First-principles data

compound  space group  functional  volume per atom [A^3/atom]  experiment
RbBF4  F-43m  DFT-r2SCAN  16.7  RbBF4 (Pnma): volume = 15.61 Å³/atom (diffraction)
Br₄O₁₂Pb₆Te₄  C2/m  r2SCAN+rVV10  19.5  volume = 19.83 Å³/atom (296 K, diffraction)
CdCs₂F₆Sn  Fm3̄m  r2SCAN+rVV10  19.2  -
InS  P4₂/m  DFT-HSE06  33.7  InS (Pnnm): volume = 23.29 Å³/atom (diffraction)
AgC₄N₃  P1̄  r2SCAN+D4  14.9  -
AlI₅Pb  P4/n  r2SCAN+rVV10  42.0  -
BCsH₄  F4̄3m  DFT-r2SCAN  16.4  -
I₂NbSe₂  C2/m  r2SCAN+rVV10  39.5  -